{"formula": "Ta4CrSi3", "sg": "I4/mcm", "xc": "DFT-r2SCAN", "formation energy from the elements [eV atom⁻¹]": -0.58}
{"formula": "AgNbSiS4", "sg": "Pm", "xc": "r2SCAN+rVV10", "magnetic moment per atom [μB/atom]": 0.00}
{"formula": "dichromium nitride (Cr2N)", "sg": "P-31m", "xc": "DFT-r2SCAN", "V/N [Å^3/atom]": 10.3, "experimental value": "volume = 9.97 Å³/atom (diffraction)"}
{"formula": "LiAgGeO2", "sg": "P1", "xc": "DFT-r2SCAN", "ρ_calc [g/cc]": 6.43, "E_compound − E_competing phases [meV per atom]": 45}
{"formula": "MgNiBeSn", "sg": "F-43m", "xc": "DFT-r2SCAN", "formation energy from the elements [eV atom⁻¹]": 0.12}
{"formula": "YScZrO5", "sg": "P-1", "xc": "DFT-r2SCAN", "calculated min. direct gap [eV]": 4.48}
{"formula": "WCoB", "sg": "Pnma", "xc": "DFT-r2SCAN", "remark": "not an altermagnet", "degree of spin polarisation of a current flowing in the best direction [%]": 0.00, "maximal altermagnetic spin-splitting energy [eV]": 0.00, "mean altermagnetic band splitting [eV]": 0.000}
{"formula": "MoAu3P2", "sg": "Cm", "xc": "r2SCAN+rVV10", "ρ_calc [g/cc]": 12.90, "E_compound − E_competing phases [meV per atom]": 43, "cohesion energy [eV atom⁻¹]": 4.34, "density of states at the Fermi level [per eV per atom]": 0.24}
{"formula": "KFe2Ge4O11(OH)", "sg": "C2/m", "xc": "r2SCAN+U", "magnetic moment per atom [μB/atom]": 0.00}
{"formula": "Ca2SnSiTe6", "sg": "Pnma", "xc": "DFT-r2SCAN", "V/N [Å^3/atom]": 38.2}
{"formula": "K12Ga5Ge7H41", "sg": "Pm", "xc": "DFT-r2SCAN", "shear modulus [GPa]": 8, "elastic modulus (E) [GPa]": 20}
{"formula": "Ni3AlSn", "sg": "P6_3/mmc", "xc": "DFT-r2SCAN", "V/N [Å^3/atom]": 13.8}
{"formula": "Th2FeC2", "sg": "I4/mmm", "xc": "DFT-r2SCAN", "V/N [Å^3/atom]": 18.0}
{"formula": "yttrium nickelate (YNiO3)", "sg": "P2_1/c", "xc": "r2SCANh", "calculated VBM–CBM gap [eV]": 1.22}
{"formula": "Cs9In5Si7O26", "sg": "P1", "xc": "r2SCANh", "formation energy from the elements [eV atom⁻¹]": -2.36}
{"formula": "SrCa2In2N4", "sg": "P2_1", "xc": "DFT-r2SCAN", "formation energy from the elements [eV atom⁻¹]": -0.66}
{"formula": "sodium trivanadate (NaV3O8)", "sg": "P2_1/m", "xc": "r2SCAN+rVV10", "V/N [Å^3/atom]": 12.1}
{"formula": "Fe4Co3Al", "sg": "P4/mbm", "xc": "DFT-r2SCAN", "V/N [Å^3/atom]": 11.5}
{"formula": "LiNiPd2", "sg": "P4/mmm", "xc": "DFT-PBEsol", "formation energy from the elements [eV atom⁻¹]": -0.20}
{"formula": "CoAlO3", "sg": "C2/m", "case": "spin-restricted", "xc": "r2SCAN+U", "V/N [Å^3/atom]": 9.1}
{"formula": "CaCoCrVSe6", "sg": "P1", "xc": "DFT-r2SCAN", "ρ_calc [g/cc]": 5.23, "E_compound − E_competing phases [meV per atom]": 79, "cohesion energy [eV atom⁻¹]": 3.97, "density of states at the Fermi level [per eV per atom]": 0.27}
{"formula": "Mg2Cr5C3", "sg": "P2_1/m", "xc": "DFT-r2SCAN", "largest site-resolved magnetic moment [Bohr magnetons]": 2.39, "μ_0M_s [T]": 0.00, "modulus of the electron spin polarization P(EF) [%]": 0.00}
{"formula": "Cu3GaTe4", "sg": "I-42m", "xc": "r2SCAN+rVV10", "calculated VBM–CBM gap [eV]": 0.00}
{"formula": "LiBe2BO4", "sg": "Pmn21", "xc": "DFT-r2SCAN", "formation energy from the elements [eV atom⁻¹]": -2.76}
{"formula": "Be4AlO4N", "sg": "P1", "xc": "DFT-r2SCAN", "ρ_calc [g/cc]": 3.07, "E_compound − E_competing phases [meV per atom]": 127, "cohesion energy [eV atom⁻¹]": 6.08}
{"formula": "PmUSn3", "sg": "Pmma", "xc": "DFT-r2SCAN", "V/N [Å^3/atom]": 27.7}
{"formula": "ZnIn2SiN4", "sg": "Pc", "xc": "DFT-r2SCAN", "formation energy from the elements [eV atom⁻¹]": -0.50}
{"formula": "MgBO2F", "sg": "Pca21", "xc": "G0W0 from r2SCAN", "calculated direct–fundamental quasiparticle gap difference (G₀W₀, electron–hole interaction neglected) [eV]": 0.00}
{"formula": "Cu2HfO4", "sg": "P2/c", "xc": "DFT-r2SCAN", "ρ_calc [g/cc]": 7.45, "E_compound − E_competing phases [meV per atom]": 176, "cohesion energy [eV atom⁻¹]": 5.54}
{"formula": "RuO2", "sg": "Pa-3", "case": "(100) surface", "xc": "DFT-r2SCAN", "surface energy γ [J/m²]": 1.75}
{"formula": "MgIn2Sn2Sb2", "sg": "R-3m", "xc": "DFT-r2SCAN", "V/N [Å^3/atom]": 31.7}
{"formula": "Sr5PtC2S2", "sg": "Cmcm", "xc": "DFT-r2SCAN", "remark": "the magnetic order is undecided", "largest site-resolved magnetic moment [Bohr magnetons]": 0.09, "μ_0M_s [T]": 0.08, "modulus of the electron spin polarization P(EF) [%]": 53}